monoclinic FeTiO₃ [#9] by r2SCANh => average volume per atom 10 Å³/atom [observed: FeTiO3 (R-3): volume 10.53 Å³/atom (diffraction)]
orthorhombic KCaSiB₇ [#26] by r²SCAN => average volume per atom 12 Å³/atom
monoclinic BaIr₂Se₄ [#10] by r2SCAN+rVV10 => average volume per atom 25 Å³/atom
orthorhombic FeOCl·H₂O [#39] by r2SCAN+rVV10 => average volume per atom 15 Å³/atom
trigonal LuRh₃Tl₂ [#164] by r²SCAN => average volume per atom 18 Å³/atom
shandite-type Pd₃Pb₂S₂ by r²SCAN => average volume per atom 21 Å³/atom
hexagonal BaTiO₃ [#186] by r²SCAN => average volume per atom 13 Å³/atom [observed: BaTiO3 (R3m): volume 12.85 Å³/atom (diffraction)]
SrLu2O2F4 [P-3m1] by HSE06 => average volume per atom 14 Å³/atom